Simulation summary

Crystal, Space group, System, Functional, Remark, Result, measured
Co2B, I4/mcm, uniaxial [110] strain of -1%, HSE06, doubtful: the cell isn't fully relaxed, N(E) within ~0.2 eV of EF 0.185 states/eV per atom; electron spin polarization in an energy window around EF -22.11 %; largest local spin magnetic moment μ_spin 1.677 Bohr magnetons; strain energy 0.949 meV/atom; uniaxial stress (tension positive) -4.117 GPa, "unstrained Co2B (I4/mcm): ordered moment 0.81 μB (single crystal, for Co, magnetometry)"
HfZrPdS6, P1, "+2% biaxial strain in the (010) plane, other dimensions held", HLE16, doubtful, average electron effective mass 0.92 m₀, -